Computed values

Task: estimate the HSE06 result for orthorhombic GeO$_{2}$ (Pna2$_{1}$) (-1% [100] uniaxial strain).
Answer: V/N 16 A^3/atom
Measurements on unstrained GeO2 (P42/mnm) find a volume of 9.22 Å³/atom (diffraction).

Q: What does LDA give for TlGaPBi (Cc)?
A: The V/N is 28 A^3/atom.

Task: estimate the HSE06 result for rhombohedral EuHO (R$\bar{3}$m) (-3% (0001) biaxial strain).
Answer: calculated bandgap 2.5 eV

Task: estimate the r2SCAN+SOC result for cubic PtZnZr$_{6}$ (Pm$\bar{3}$).
Answer: V/N 20 A^3/atom

Q: What does PBEsol give for monoclinic ordered SrCaMgAs$_{0.5}$P$_{1.5}$ (Cm) (remark: doubtful)?
A: The mean high-frequency relative permittivity is 8.590 and the direction-averaged n(0) is 2.931.

Q: What does HSE06+D3 give for monoclinic Ag$_{2}$Br$_{5}$ClHf (Cm)?
A: The ρ$_{calc}$ is 5.144 g/cm^3, the average nearest-neighbor distance ⟨d$_{NN}$⟩ is 2.621 Å, the unit cell dimension a is 6.883 Å, the length of lattice vector b is 12.21 Å, the cell length c is 6.371 Å and the β (conventional cell) is 91.48 °.

Task: estimate the PBEsol result for tetragonal Cr$_{5}$Mo$_{3}$ (P4/mmm) (remark: doubtful).
Answer: density of states N(E) averaged over approximately E$_{F}$ ± 0.2 eV 0.677 states/eV per atom

Task: estimate the LDA result for BaSrAsI (R3m) (-1.6% biaxial strain in the (11-20) plane).
Answer: strain energy per atom 3.618 meV per atom and mean in-plane stress σ$_{∥}$ (positive = tensile) -1.018 GPa

Task: estimate the DD-r2SCANH result for AgCuCdSiSe4 (I-4) (+1.2% uniaxial strain along [110]).
Answer: calculated bandgap 1.4 eV

Q: What does DSH give for InAl2P3 (I-4m2) (+3% uniaxial strain along [001])?
A: The calculated minimum direct band gap is 2.723 eV.

Q: What does WC give for tetragonal InNi$_{3}$ (I4/mmm)?
A: The density of states N(E) averaged over approximately E$_{F}$ ± 0.2 eV is 1.384 states/eV per atom and the average v$_{F}$ is 1.841 10⁵ m/s.

Task: estimate the HSEsol result for rhombohedral ordered Sn$_{0.375}$Si$_{0.625}$ (R3m) (at 4 GPa).
Answer: calculated minimum direct band gap 0.704 eV

Q: What does DD-r2SCANH+SOC give for triclinic Cl$_{3}$Ga (P$\bar{1}$) (at 1.5 GPa)?
A: The calculated minimum direct band gap is 6.968 eV.

Q: What does PBEsol give for Lu2BiAsO8 (C2) (on the lattice of Lu2BiSbO8)?
A: The calculated minimum direct band gap is 1.205 eV.

Q: What does Stillinger-Weber (force field) give for Hg3 S1 Se1 Te1 (Cm) (remark: without LO-TO splitting)?
A: The ω$_{max}$(Γ) is 332 cm-1.

Task: estimate the G0W0+BSE result for monoclinic CaO$_{5}$TeZn (C2/c).
Answer: index of refraction n at a wavelength of 589 nm accounting for electron-hole attraction 1.822

Task: estimate the r2SCAN result for tetragonal AlC$_{2}$Ti (P4/mmm).
Answer: density of states N(E) averaged over approximately E$_{F}$ ± 0.2 eV 0.514 states/eV per atom, average v$_{F}$ 4.470 10⁵ m/s, Drude plasma energy ħω_p averaged over directions 5.618 eV, bare in-plane plasma frequency ω$_{p}$,ab 5.556 eV, c-axis Drude plasma frequency 5.740 eV and ρ × λ (directional average) 7.706 10⁻¹⁶ Ω m²

Q: What does r2SCAN give for rhombohedral ordered Mg$_{0.5}$Zn$_{0.5}$O (R3m) (ε$_{biax}$ = +3.6% in the (10$\bar{1}$0) plane, all other strains zero)?
A: The average nearest-neighbor distance ⟨d$_{NN}$⟩ is 2.009 Å, the smallest first-neighbour distance of oxygen is 1.997 Å and the longest O bond length in the first coordination shell is 2.036 Å.

Task: estimate the PBEsol result for NiAs-type TiAs (P63/mmc) (+3% shear strain between [11-20] and [1-100]).
Answer: intrinsic resistivity at 300 K 38 μΩ-cm

Q: What does LDA give for Li2HgI4 (P-42m)?
A: The bulk modulus B is 17 GPa.

Q: What does r2SCAN+D3(BJ) give for Sr2OBr2 (Ibam) (remark: doubtful: it includes the strain energy of another functional's geometry)?
A: The formation enthalpy is -2.8 eV per atom.

Task: estimate the PBEsol result for hexagonal Cu$_{3}$Ge$_{2}$SiZr$_{3}$ (P$\bar{6}$2m).
Answer: lowest optical-branch frequency at the BZ center (negative for an imaginary mode) 126.7 cm-1, phonon-induced electrical resistivity parallel to the basal plane at room temperature 205.2 μΩ-cm, c-axis electron-phonon resistivity at room temperature 37.19 μΩ-cm, electron-phonon coupling parameter 0.459 and electron mean free path (EMFP) at room temperature 2.857 nm

Task: estimate the HSE06 result for tetragonal MoNb$_{4}$ (I4/m) (+1% (001) biaxial strain).
Answer: calculated bandgap 0.0 eV

Q: What does PET-OMat-S (machine-learned potential) give for ε-Ti2N (P42/mnm) (remark: without LO-TO splitting)?
A: The ω$_{max}$(Γ) is 621 cm-1.

Task: estimate the PET-OMat-S+D3(BJ) (machine-learned potential) result for beta-BeO (+1.2% (100) biaxial strain).
Answer: V/N 7 A^3/atom
In the lab, unstrained BeO (P42/mnm) shows a volume of 6.97 Å³/atom (diffraction).

Task: estimate the rVV10 result for monoclinic AgBS$_{2}$ (C2/c) (-1% (001) biaxial strain).
Answer: lowest optical-branch frequency at the BZ center (negative for an imaginary mode) 47.30 cm-1

Task: estimate the r2SCAN result for tetragonal ordered BaMnSn$_{0.75}$Ge$_{0.25}$ (I4mm) (remark: not the ground state).
Answer: formation enthalpy -0.5 eV per atom

Q: What does r2SCAN give for hexagonal N$_{2}$TeZr$_{2}$ (P6$_{3}$/mmc) (at 5 GPa)?
A: The unit cell dimension a is 3.668 Å, the cell length c is 13.90 Å, the ρ$_{calc}$ is 6.931 g/cm^3, the average nearest-neighbor distance ⟨d$_{NN}$⟩ is 2.334 Å, the smallest first-neighbour distance of tellurium is 3.053 Å and the longest Te bond length in the first coordination shell is 3.668 Å.

Task: estimate the PET-OMat-S (machine-learned potential) result for rhombohedral CCoN$_{2}$ (R$\bar{3}$m).
Answer: V/N 9 A^3/atom
In experiments on CCoN2 (P63/mmc), the volume is 10.49 Å³/atom (293 K, diffraction).

Task: estimate the LDA result for tetragonal Al$_{2}$Cu$_{2}$IrNiTi$_{2}$ (P$\bar{4}$m2) (remark: doubtful: it includes the strain energy of another functional's geometry).
Answer: formation enthalpy -0.6 eV per atom

Task: estimate the r2SCAN result for tetragonal ordered Ti$_{0.5}$Zr$_{0.5}$Cu (P4mm).
Answer: formation enthalpy -0.1 eV per atom

Task: estimate the r2SCAN result for CdZnSSe (P-4m2) (on the lattice of MgZnSSe).
Answer: average nearest-neighbor distance ⟨d$_{NN}$⟩ 2.405 Å and average distance from the Cd site to its 4 nearest neighbors 2.540 Å